Experiment gives CaAl4O7 (C2/c) a volume of 12.43 Å³/atom (diffraction).
Q: What does r2SCAN+rVV10 give for CaAl4O7 (C2/c)?
A: The volume is 12.3 Å³ per atom.